Calculated properties

MnBi [P63/mmc], -0.75% biaxial strain in the (11-20) plane; PET-OMat-S (machine-learned potential); V/N 23.0 Å³/atom
AuAgSn3 [C2, #5]; WC; V/N 24.0 Å³/atom
BaTiO2S [P4/mmm, #123]; PBE+U; V/N 16.8 Å³/atom
MnCu7As4 [Amm2]; PBE; V/N 14.6 Å³/atom
NaLiCl2 [P4/mmm, #123], (001) biaxial strain, ε = -4.5%; PET-MAD-S 1.6 (machine-learned potential); V/N 18.3 Å³/atom
monoclinic Ba2BiTaO6; BLYP; V/N 16.9 Å³/atom
NbW3CrN5 [P3m1, #156]; PBE; V/N 10.1 Å³/atom
AgNa3O2 [R-3m]; MACE-MPA-0+D3(BJ) (machine-learned potential); V/N 19.6 Å³/atom [lab value: AgNa3O2 (Ibam): volume = 14.68 Å³/atom (diffraction)]
CdZnO2 [P3m1, #156]; PBEsol; V/N 13.9 Å³/atom
alpha-quartz SiO2 [P3221]; non-SCC DFTB (tight binding); V/N 12.3 Å³/atom [lab value: volume = 12.55 Å³/atom (diffraction)]
fcc scandium; WC; V/N 23.6 Å³/atom [lab value: volume = 23.41 Å³/atom (diffraction)]
In2GaP3 [P3m1, #156]; PBEsol; V/N 23.6 Å³/atom
Al4PAs3 [Amm2, #38]; PET-OMAD-S (machine-learned potential); V/N 22.2 Å³/atom
MgZnSSe [P3m1, #156], 6 GPa; SevenNet-0 (machine-learned potential); V/N 21.4 Å³/atom
LiIrIn2 [Fm-3m]; PBE; V/N 17.5 Å³/atom [lab value: volume = 16.88 Å³/atom (diffraction)]
ZnF2 [Pbcn]; revPBE+D3; V/N 11.6 Å³/atom [lab value: ZnF2 (P42/mnm): volume = 11.56 Å³/atom (293 K, diffraction)]
Pb2TiSnO6 [P4mm, #99]; PBEsol; V/N 13.0 Å³/atom
Ag3Zn3Ge2 [Pmm2, #25], (001) biaxial strain, ε = +1.6%; r²SCAN; V/N 16.7 Å³/atom
SnPbGeSiO8 [P2, #3]; MACE-MPA-0 (machine-learned potential); V/N 10.9 Å³/atom
BaFCl [P4/nmm, #129], (001) biaxial strain, ε = +2.25%; MACE-MPA-0+D3(BJ) (machine-learned potential); V/N 24.1 Å³/atom [lab value: unstrained BaFCl (P4/nmm): volume = 23.25 Å³/atom (diffraction)]
CuTlO2 [P63/mmc, #194]; PET-MAD-S 1.6 (machine-learned potential); V/N 15.3 Å³/atom
double perovskite Sr2CrMoO6 [Fm-3m, #225]; r²SCAN; V/N 11.9 Å³/atom
tungsten disulfide (WS2) [P63/mmc, #194], -1.2% uniaxial deformation along [11-20]; PBE+D3(BJ); V/N 17.3 Å³/atom [lab value: unstrained WS2 (P63/mmc): volume = 17.68 Å³/atom (diffraction)]
RuAl2 [I4/mmm, #139], 4 GPa; PBE; V/N 13.7 Å³/atom
InGa3N4 [Pm, #6]; GFN1-xTB (tight binding); V/N 13.9 Å³/atom
GdAgOSe [I41md, #109]; PBEsol; V/N 19.0 Å³/atom
CaIn2AsP [P63mc]; SevenNet-0 (machine-learned potential); V/N 26.5 Å³/atom
TaWMo4P6 [Pmm2, #25], (010) biaxial strain, ε = -0.8%; PBEsol; V/N 14.2 Å³/atom
L12 PtPd3 [Pm-3m, #221]; PBE; V/N 15.3 Å³/atom
Ni3GeSi2 [P21/m], +2% biaxial strain in the (001) plane; PBEsol; V/N 12.0 Å³/atom
ScLuAl2O6 [I-42m, #121]; MACE-MPA-0+D3(BJ) (machine-learned potential); V/N 9.5 Å³/atom
WMo3S6Se2 [Cm, #8]; PBE+D3(BJ); V/N 17.9 Å³/atom